Crystal	Space group	System	Theory	Remark	Result	experiment
Ti3Se4	C2/m	+4.5% shear strain between [001] and [010]	DFT (r2SCAN)	-	mean distance to the nearest neighbour 2.579 Å; shortest distance from Ti to its first shell of neighbours 2.537 Å; longest distance from Ti to its first shell of neighbours 2.736 Å	-
α-cristobalite silicon(IV) oxide	-	+2% uniaxial strain along [001], other dimensions held	DFT (PBEsol)	-	energy relative to the unstrained cell 0.466 meV/atom; uniaxial stress, positive in tension 0.862 GPa	-
BaMnPBi	No. 139	-4.5% uniaxial strain along [001], other dimensions held	DFT (PBE)	not the ground state	mean distance to the nearest neighbour 2.854 Å; shortest distance from P to its first shell of neighbours 2.431 Å; longest distance from P to its first shell of neighbours 2.431 Å	-
cadmium(II) telluride (CdTe)	-	-1.5% biaxial strain in the (001) plane	DFT (PBEsol)	-	lowest optical phonon at the zone centre (negative if imaginary) 144.2 cm⁻¹	-
CsAgF$_3$ perovskite	-	-	DFT (r2SCAN)	doubtful: it includes the strain energy of another functional's geometry	formation energy -2.1 eV per atom	-
YGa$_2$N$_3$	No. 164	-	DFT (PBEsol)	-	density 6.779 g/cm³; mean distance to the nearest neighbour 2.200 Å; lattice constant a 3.181 Å; lattice constant c 7.556 Å; mean distance from the Ga site to its 6 nearest neighbours 2.183 Å	-
TaP$_4$	No. 123	-	DFT (r2SCAN)	-	formation energy -0.2 eV per atom	-
Sn5Se2Te3	R-3m	-2.4% uniaxial strain along [0001]	DFT (r2SCAN)	-	lattice constant a 4.444 Å; lattice constant c 52.52 Å; density 6.290 g/cm³; mean distance to the nearest neighbour 3.092 Å; shortest distance from Te to its first shell of neighbours 3.156 Å; longest distance from Te to its first shell of neighbours 3.164 Å	-
ordered GaSe$_{0.5}$S$_{0.5}$	No. 156	-1.5% biaxial strain in the (0001) plane	r²SCAN+rVV10	-	hole mass (harmonic mean over directions) 0.366 m_e	-
ordered Hf$_{0.5}$Zr$_{0.5}$SiO$_4$	No. 119	+2.25% shear strain between [110] and [001]	DFT (PBE)	doubtful: the result may have an error that comes from the set-up or the analysis	electron effective mass 2.10 electron masses	-
Li$_7$AgO$_4$	No. 215	-	PBE+D2	-	volume 9 Å³ per atom	-
ordered Rb$_{0.5}$K$_{0.5}$Cl	No. 123	-2.4% uniaxial strain along [001]	GW (G0W0@PBE)	-	calculated band gap 7.4 eV	-
HfSi$_4$C$_5$	No. 119	-	DFT (PBEsol)	-	formation energy -0.1 eV per atom	-
nickel (Ni)	-	-	DFT (PBEsol)	-	density of states within about 0.2 eV of the Fermi level 1.633 states/eV per atom; mean Fermi velocity 2.874 10⁵ m/s; spin polarisation near the Fermi level -79.17 %; shear modulus (Hill average) 104.2 GPa; Young's modulus (Hill average) 270.9 GPa; elastic constant C12 183.1 GPa	shear modulus 77 GPa (annealed), Young's modulus 200 GPa (annealed), C12 154.9 GPa (fcc, 298 K)
ordered IrNiSi$_{0.5}$Ge$_{1.5}$	No. 6	at 12 GPa	DFT (PBEsol)	doubtful: the k-mesh, or the interpolation on it, may be too coarse	density of states within about 0.2 eV of the Fermi level 0.345 states/eV per atom	-
Cd$_3$SSe$_2$	No. 119	-	DFT (r2SCAN)	-	volume 28 Å³ per atom	-
ordered W$_{0.5}$Mo$_{0.5}$	No. 65	+0.8% uniaxial strain along [001]	AM05	-	volume 16 Å³ per atom	-
Cd$_2$ZnS$_2$Se	No. 44	-1.6% biaxial strain in the (010) plane	HSE06@PBE	-	calculated smallest direct gap 1.729 eV	-
MnP-type nickel monosilicide	-	+1.5% biaxial strain in the (001) plane	MACE-MPA-0 (machine-learned potential)	-	volume 12 Å³ per atom	unstrained NiSi (Pnma): volume 12.10 Å³/atom (diffraction)
Ti3C2 MXene	P63/mmc	at 8 GPa	TPSS	-	calculated band gap 0.0 eV	-
TiSnS$_4$	-	sheet, on the lattice of ZrSnS4	DFT (PBE)	-	electron affinity 6.3 eV	-
TaVN2	P-6m2	+1.2% biaxial strain in the (10-10) plane	SCAN	doubtful	density of states within about 0.2 eV of the Fermi level 0.062 states/eV per atom	-
Ca$_7$La	No. 187	-2% biaxial strain in the (0001) plane	DFT (PBEsol)	-	volume 38 Å³ per atom	-
Hf$_4$CP$_4$	No. 139	-1.2% biaxial strain in the (001) plane	DFT (PBE)	-	volume 24 Å³ per atom	-